DFT (LDA) predicts that a two-dimensional (2D) nanosheet of SnS2 (tin sulfide) (+1% equibiaxial in-plane strain) has an energy relative to the unstrained structure of 2.312 meV atom⁻¹ and a mean in-plane 2D stress (positive = tensile) of 0.954 N/m. HSE03 gives Co2Pt2Ni3 (C2/m) (+1.6% uniaxial strain along [010]) a magnetic moment of 1.12 μB/atom. DFT-r2SCAN gives Au2GeSe3 (Cc) a volume per atom of 25.8 Å³/atom. DD-PBE0 predicts that Sc2O3 (scandium oxide) (C2/m) has a calculated band-gap energy of 5.87 eV. As measured, Sc2O3 (Ia-3) has a band gap of 6.3 eV. DFT-r2SCAN predicts that α-B (R-3m) (+1.6% (11-20) biaxial strain) has a volume per atom of 7.4 Å³/atom. Experimentally, unstrained B (R-3m) has a volume of 7.32 Å³/atom (diffraction). r²SCAN+rVV10 predicts that PbNi2Br6 (P-31m) has an E_f of -0.95 eV atom⁻¹. PET-OMat-S (machine-learned potential) predicts that ZrTi2Si2 (zirconium titanium silicide) (P4/mbm) (-3% axial strain along [001] at fixed cross-section) has an energy relative to the unstrained structure of 8.078 meV atom⁻¹ and a tension-positive uniaxial stress of -5.465 GPa. DFT-PBEsol predicts that LiAgHgSnS3Te (P1) has a volume per atom of 25.0 Å³/atom. DFT-r2SCAN gives intermetallic W3Mo2Ru3 (Pm) (at a pressure of 15 GPa) a calculated band-gap energy of 0.00 eV. LMBJ gives wurtzite GaP (P63mc) a hole eff. mass (directional harmonic avg.) of 0.352 m₀. Experimentally, GaP (F-43m) has a hole mass of 0.5 m_e (mean value). PET-MAD-S 1.6+D3(BJ) (machine-learned potential) gives C12H4I4O2S4 (P-1) (remark: without LO-TO splitting) an ω_max(Γ) of 3170 1/cm. SevenNet-0 (machine-learned potential) gives In3S4 (indium sulfide) (Fd-3m) (+1% (001) biaxial strain) a volume per atom of 25.3 Å³/atom. As measured, unstrained In3S4 (Fd-3m) has a volume of 22.02 Å³/atom (diffraction).